Calculated properties

LDA gives a nanosheet of SnVS₂Se₂ a density of states within about 0.2 eV of the Fermi level of 0.448 states/eV per atom and a largest spin moment on one atom of 0.000 μB.
PBEsol predicts that VMoC2 in P4/mmm has a density of states within about 0.2 eV of the Fermi level of 0.539 states/eV per atom, a mean Fermi velocity of 5.620 10⁵ m/s, a shear modulus (Hill average) of 208.9 GPa, a Young's modulus (Hill average) of 521.6 GPa, an elastic constant C11 of 614.2 GPa and an elastic constant C12 of 263.5 GPa.
BLYP gives IrNiGeSi in Pmc2₁ (uniaxially strained by -0.5% along [010]) a density of states within about 0.2 eV of the Fermi level of 0.342 states/eV per atom.
r2SCAN gives Al₂Mo in P-3m1 a density of states within about 0.2 eV of the Fermi level of 0.544 states/eV per atom and a mean Fermi velocity of 4.371 10⁵ m/s.
LDA gives TiNbRu4Al2 in R-3m a density of states within about 0.2 eV of the Fermi level of 0.549 states/eV per atom.
PBEsol gives HfTiN2 in P4/mmm (at 5 GPa) a density of states within about 0.2 eV of the Fermi level of 0.383 states/eV per atom and a mean Fermi velocity of 7.825 10⁵ m/s.
LAK gives TaNb₂P₃ in I4/mmm a density of states within about 0.2 eV of the Fermi level of 0.787 states/eV per atom.
r2SCAN predicts that MgZn in Pm-3m (on the lattice of AgZn) has a density of states within about 0.2 eV of the Fermi level of 0.274 states/eV per atom and a mean Fermi velocity of 13.02 10⁵ m/s.
PBE+D2 gives L12 Ni₃Ge in Pm-3m (lattice fixed to that of Ni₃Mn) (remark: doubtful) a density of states within about 0.2 eV of the Fermi level of 0.464 states/eV per atom.
PBEsol predicts that AgIn in P4/mmm has a density of states within about 0.2 eV of the Fermi level of 0.335 states/eV per atom and a mean Fermi velocity of 12.41 10⁵ m/s.
PBE gives Pr₂CN₂O₂ in P-3m1 a density of states within about 0.2 eV of the Fermi level of 1.253 states/eV per atom, a spin polarisation near the Fermi level of 100 % and a largest spin moment on one atom of 2.120 μB.
PBEsol predicts that TiPtSi₄ in Amm2 (lattice fixed to that of TiNiSi₄) has a density of states within about 0.2 eV of the Fermi level of 0.563 states/eV per atom.
PBE predicts that SnMoSe₄ in P2/m has a density of states within about 0.2 eV of the Fermi level of 0.541 states/eV per atom.
WC gives CrZrCN in P4/mmm (remark: not the ground state) a density of states within about 0.2 eV of the Fermi level of 0.550 states/eV per atom, a mean Fermi velocity of 3.398 10⁵ m/s, a spin polarisation near the Fermi level of 56.86 % and a largest spin moment on one atom of 2.300 μB.
PBE gives double perovskite Ba2FeMoO6 in Fm-3m (at 4.5 GPa) a density of states within about 0.2 eV of the Fermi level of 0.193 states/eV per atom, a spin polarisation near the Fermi level of -100 % and a largest spin moment on one atom of 3.707 μB. When Ba2FeMoO6 (Fm-3m) is measured, the ordered moment is 4.1 μB (for Fe, give or take 0.1, at 10 K, by neutron diffraction, on a powder).
PBE+D3(BJ) predicts that Se in Pbam has a density of states within about 0.2 eV of the Fermi level of 0.469 states/eV per atom and an energy relative to the C2/m structure of 3.82 meV/atom.